Formula & Space group & Method & Result & measured \\
\hline
RbCr$_2$BrCl$_4$ & P4/mmm, #123 & GGA-PBE & formation energy from the elements -1.19 eV per atom & - \\
bcc Ra & - & r2SCAN meta-GGA & mean atomic volume 72.7 Å3/atom & volume 68.22 Å³/atom (diffraction) \\